Simulation summary

rock-salt lead monoselenide
functional: MS2
TO phonon at Γ: 48.1 cm⁻¹
experimental value: zone-centre TO phonon = 44 cm⁻¹ (300 K)

cubic AlN (aluminium nitride) in F-43m, cubic
functional: SCAN
remark: without LO-TO splitting
highest zone-center phonon frequency: 670 cm⁻¹
experimental value: AlN (F-43m): highest zone-centre phonon = 646 cm⁻¹ (film, infrared spectroscopic ellipsometry)

HfB2O5 in P21/c
functional: BEEF-vdW
elastic constant C33: 423 GPa
elastic constant C44: 146 GPa
elastic constant C66: 120 GPa

beta-plumbous fluoride
functional: HSE06+D3
Debye temperature: 231 K
experimental value: Debye temperature = 219 K (cubic)

CdCl2-type NiI2 in R-3m
functional: DFT (PBE)
spin moment of Ni: 1.26 μB
experimental value: ordered moment = 1.6 μB (for Ni, 4.2 K, neutron diffraction)

spinel ZnCr2S4 in Fd-3m
functional: optB88-vdW
remark: without LO-TO splitting
highest zone-center phonon frequency: 379 cm⁻¹

cubic Ag₃Ba₄Ge₂₀ in Pm-3n, cubic
functional: optB86b-vdW
lattice constant a: 10.883 Å
experimental value: a = 10.847 Å (clathrate type I, 298 K)

double perovskite AgTlCs₂Br₆
functional: HSE06+D3
lattice constant a: 11.003 Å
experimental value: a = 11.08 Å

cubic Rh (elemental rhodium) in Fm-3m, cubic
functional: LAK
volume: 14.5 Å³ per atom
experimental value: volume = 13.75 Å³/atom (diffraction)

cubic barium zirconium oxide
functional: optB88-vdW
isotropic shear modulus: 96.4 GPa
isotropic Young's modulus: 240 GPa
isotropic Poisson's ratio: 0.244
elastic constant C11: 308 GPa
elastic constant C12: 81.0 GPa
elastic constant C13: 81.0 GPa
experimental value: shear modulus = 97.2 GPa (polycrystal, 96% dense, 298 K), Young's modulus = 240.5 GPa (polycrystal, 96% dense, 298 K), Poisson's ratio = 0.237 (polycrystal, 96% dense, 298 K)

trigonal Zn₂CaN₂ in P-3m1, trigonal, geometry optimized with r2SCAN
functional: an optimally tuned hybrid with spin-orbit coupling
calculated least direct gap: 1.82 eV
experimental value: band gap = 1.8 eV (trigonal P-3m1, powder, 300 K, diffuse reflectance)

rutile MgF2 in P42/mnm
functional: B3LYP
remark: the highest polar mode's
TO phonon at Γ: 436 cm⁻¹

cubic dirubidium sulfide, using the r2SCAN-rVV10 relaxed structure
functional: AFQMC
cohesive energy: 2.77 eV per atom
experimental value: cohesive energy = 192 kcal/mol (298 K)

rhombohedral Ca₂N (calcium subnitride) in R-3m, rhombohedral
functional: OFR2
isotropic shear modulus: 16.8 GPa
isotropic Young's modulus: 43.8 GPa
isotropic Poisson's ratio: 0.306
elastic constant C11: 108 GPa
elastic constant C12: 29.7 GPa
elastic constant C13: 6.4 GPa

orthorhombic germanium(II) sulfide, using the r2SCAN-rVV10 relaxed structure
functional: r2SCAN+rVV10 with independent particles and r2SCAN+rVV10's gap
electronic permittivity: 11.3
experimental value: electronic permittivity = 14.8 (along c)

manganese(II) metasilicate clinopyroxene
functional: vdW-DF2
isotropic shear modulus: 36.8 GPa
isotropic Young's modulus: 93.5 GPa
isotropic Poisson's ratio: 0.271
elastic constant C11: 93.6 GPa
elastic constant C12: 34.1 GPa
elastic constant C13: 53.0 GPa

La3Te4 in I-43d
functional: r2SCAN0
lattice constant a: 9.686 Å
experimental value: a = 9.634 Å (Th3P4 type)

theta-copper dialuminide
functional: vdW-DF-cx
volume: 14.6 Å³ per atom
experimental value: volume = 14.96 Å³/atom (diffraction)

cubic Laves phase yttrium dialuminide
functional: vdW-DF2
isotropic shear modulus: 54.2 GPa
isotropic Young's modulus: 131 GPa
isotropic Poisson's ratio: 0.211
elastic constant C11: 159 GPa
elastic constant C12: 33.7 GPa
elastic constant C13: 33.7 GPa
experimental value: C11 = 171 GPa

alpha-anhydrous sodium tetraborate
functional: BEEF-vdW
calculated band gap: 4.49 eV

pretulite (scandium(III) phosphate)
functional: DFT (r2SCAN)
highest phonon at Γ with LO-TO splitting: 1203 cm⁻¹

rhombohedral bismuth iron oxide
functional: BEEF-vdW
lattice constant a: 5.655 Å
lattice constant c: 14.127 Å
experimental value: a = 5.579, c = 13.872 Å (rhombohedral, ceramic, traces of Bi2Fe4O9, XRD Rietveld refinement)

chalcopyrite silver aluminium diselenide
functional: B3LYP
calculated band gap: 2.49 eV
experimental value: band gap = 2.55 eV

hexagonal Sn₃Sc₅ in P6₃/mcm, hexagonal
functional: HSEsol
lattice constant a: 8.338 Å
lattice constant c: 6.025 Å
experimental value: a = 8.35, c = 6.055 Å (diffraction)

rock-salt EuS in Fm-3m
functional: HSEsol
net magnetic moment: 3.50 μB per atom
experimental value: saturation moment per atom = 3.44 μB (rock-salt)

NiSO4 in Cmcm
functional: rVV10
remark: in its own antiferromagnetic order
net magnetic moment: 0.00 μB per atom

tetragonal Ag₅CsTe₃ in P4₂/mnm, tetragonal, using the r2SCAN-rVV10 relaxed structure
functional: hybrid DFT (HSE06)
calculated band gap: 0.52 eV

cubic EuTiO₃ (europium(II) titanate) in Pm-3m, cubic
functional: HSE06+D3
electronic permittivity: 7.18
experimental value: electronic permittivity = 5.88 (perovskite, ceramic, 300 K, infrared reflectivity above phonon frequencies)

B1 potassium iodide
functional: DFT (PBE)
remark: without LO-TO splitting
highest zone-center phonon frequency: 88 cm⁻¹
experimental value: KI (Fm-3m): highest zone-centre phonon = 101 cm⁻¹ (film, far-infrared transmission)

filled skutterudite Fe₄PrP₁₂
functional: AM05
remark: 4f moments left out
spin moment of Fe: 0.00 μB

orthorhombic Rb₂CuCl₄ (rubidium tetrachlorocuprate(II)) in Cmce, orthorhombic
functional: revPBE+D3
calculated band gap: 0.24 eV

half-Heusler NiHoSb
functional: optB86b-vdW
volume: 20.7 Å³ per atom
experimental value: volume = 20.46 Å³/atom (diffraction)